| Formula | Space group | System | Theory | Remark | Result | experiment |
|---|---|---|---|---|---|---|
| Al2 Fe1 La1 O6 | P4/mmm, #123 | - | GGA-PBEsol | not the ground state | net magnetic moment μ 0.50 Bohr magnetons per atom | - |
| Bi1 Rb1 Tl2 | Fm3̄m, #225 | - | LAK | - | theoretical Eg 0.00 eV | - |
| O6 Pb1 Sc2 Ti1 | R32, #155 | at 3 GPa | rVV10 | - | volume 12.7 Å^3/atom | - |
| S1 Se1 Sn1 | P3m1, #156 | -2.4% biaxial strain in the (0001) plane | r²SCAN+D3(BJ) | - | theoretical Eg 0.49 eV | S1 Se1 Sn1 (alloy, P-3m1): band gap 1.59 eV (nanostructure, diffuse reflectance) |
| In2Ga3Sb5 | R3m | - | SevenNet-l3i5 (machine-learned potential) | without LO-TO splitting | highest optical phonon frequency at Γ 175 cm⁻¹ | - |
| O8 Sn3 Ti1 | Immm, #71 | -1.5% uniaxial strain along [100] | GGA-PBE | - | total energy per atom referenced to zero strain 2.599 meV/atom; uniaxial stress (+ tensile, − compressive) -4.636 GPa | - |
| Al4 Cu3 | C2/m, #12 | - | GGA-PBE | - | volume 15.2 Å^3/atom | - |
| ordered PbS₀.₄Se₀.₂Te₀.₄ | I4mm, #107 | - | GGA-PBE | - | a-axis length 4.437 angstrom; lattice parameter c 32.36 angstrom; ρ 7.476 g/cm3; average nearest-neighbor distance 2.949 angstrom | - |
| LuHfCr7 | R-3m | - | GGA-PBE | - | E_f 0.19 eV/atom | - |
| Co2 Ir1 Ni1 | P2₁/m, #11 | - | PET-OMat-S (machine-learned potential) | - | volume 11.9 Å^3/atom | - |
| palladium dioxide (PdO₂) | P4₂/mnm, #136 | - | GGA-PBEsol | - | volume 10.7 Å^3/atom | - |
| Ga2 Ni3 Sn2 | Cm, #8 | - | MACE-MPA-0 (machine-learned potential) | - | minimum optical phonon frequency ω_min at the Γ point (imaginary modes negative) 82.36 cm⁻¹ | - |
| hexagonal-diamond Ge | P63/mmc | - | GGA-PBEsol | doubtful | C44 38.66 GPa; ν_VRH 0.208; HV (empirical estimate) 7.287 GPa; isotropic aggregate VP 4.975 km s⁻¹; transverse wave speed cT in a polycrystalline solid 3.019 km s⁻¹; Debye temperature (elastic) 350.4 K | Ge (Fd-3m): Poisson's ratio 0.279, microindentation hardness 7.644 GPa, longitudinal speed of sound 5.5 km/s (single crystal), transverse speed of sound 3.26 km/s; Ge (phase not stated): Debye temperature 374 K (low temperature limit) |
| Bi6 Li1 Se8 | R3̄, #148 | - | PET-OMAD-S (machine-learned potential) | - | compression modulus 37 GPa | - |
| Ge1 O6 Si2 | C222, #21 | +3% uniaxial strain along [001] | GGA-PBEsol | - | CBM effective mass 0.54 m_0 | - |
| Nb₂CGe MAX phase | P6₃/mmc, #194 | - | r²SCAN | - | ρ 7.827 g/cm3; average nearest-neighbor distance 2.337 angstrom; a-axis length 3.262 angstrom; lattice parameter c 12.45 angstrom; average distance from the Nb site to its 3 nearest neighbors 2.212 angstrom | density 7.7 g/cm³ (theoretical density from lattice parameters), a = 3.232, c = 12.591 Å (293 K, powder XRD) |
| wurtzite zinc telluride | P6₃mc, #186 | - | GGA-PBEsol | - | a-axis length 4.282 angstrom; lattice parameter c 7.049 angstrom; ρ 5.725 g/cm3; average nearest-neighbor distance 2.628 angstrom | a = 4.31, c = 7.09 Å (hexagonal high-temperature form, high-temperature form, above 430 C); ZnTe (F-43m): density 5.636 g/cm³ (300 K) |
| In4SeS3 | P1 | -1.5% biaxial strain in the (001) plane | PET-OMAD-S+D3(BJ) (machine-learned potential) | - | volume 21.6 Å^3/atom | - |
| Hf1 S2 Se6 Sn3 | - | freestanding sheet, +0.75% biaxial strain in its plane | GGA-PBE | - | CBM effective mass 0.32 m_0 | - |
| Si3 Ti1 V4 | I4/mcm, #140 | - | GGA-PBE | - | a-axis length 9.540 angstrom; lattice parameter c 4.719 angstrom; ρ 5.195 g/cm3; average nearest-neighbor distance 2.467 angstrom; minimum first-shell distance around Ti 2.360 angstrom; distance from titanium to the furthest atom in its first coordination sphere 2.582 angstrom | - |
| Cd2 Cl1 P1 | - | freestanding sheet, +2.4% uniaxial strain in its plane, at right angles to a shortest lattice vector, other dimensions held | HSEsol | doubtful | electron affinity χ 4.38 eV | - |
| ordered Sn₀.₅Si₀.₅O₂ | Pc, #7 | +3% uniaxial strain along [010] | GGA-PBEsol | - | directionally averaged hole effective mass (harmonic mean) 4.947 m_0; total energy per atom referenced to zero strain 0.804 meV/atom; uniaxial stress (+ tensile, − compressive) 0.738 GPa | - |
| α-Ti | P63/mmc | - | GGA-PBEsol | - | volume 16.7 Å^3/atom | volume 17.64 Å³/atom (diffraction) |
| ordered Mg₀.₅Cd₀.₅Te | R3m, #160 | - | GGA-PBE | doubtful | mean high-frequency relative permittivity 6.934 | - |
| NiNaF3 | Pm-3m | on the lattice of NiHgF3 | GGA-PBEsol | - | GH 26.99 GPa; C12 39.37 GPa; C44 23.24 GPa | - |
| Al2SeS | P3m1 | - | PBE+D3(BJ) | - | volume 22.9 Å^3/atom | - |
| Au1 K1 Mn1 S2 | I4̄m2, #119 | - | PW91 | not the ground state; doubtful: it includes the strain energy of another functional's geometry | E_f -0.65 eV/atom | - |
| Al1 Ga2 N3 | Imm2, #44 | - | r²SCAN | - | a-axis length 3.151 angstrom; cell parameter along the b axis 9.452 angstrom; lattice parameter c 4.451 angstrom; ρ 5.221 g/cm3; average nearest-neighbor distance 1.907 angstrom; minimum first-shell distance around Al 1.885 angstrom | - |
| Sb2 Sr1 V1 | I4/mmm, #139 | on the lattice of SrVBi2 | GGA-PBEsol | - | net magnetic moment μ 0.71 Bohr magnetons per atom | - |
| Mo1 W2 | P3̄m1, #164 | +1.5% biaxial strain in the (0001) plane, other dimensions held | PET-MAD-S 1.6 (machine-learned potential) | without LO-TO splitting | highest optical phonon frequency at Γ 189 cm⁻¹ | - |
| Mg2TiSn3O10 | Cm | +0.75% biaxial strain in the (001) plane | DFT-LDA | doubtful | directionally averaged hole effective mass (harmonic mean) 2.696 m_0 | - |
| CaC2-type barium peroxide | - | +1.5% uniaxial strain along [110] | GGA-PBEsol | - | volume 16.6 Å^3/atom | unstrained BaO2 (I4/mmm): volume 16.52 Å³/atom (diffraction) |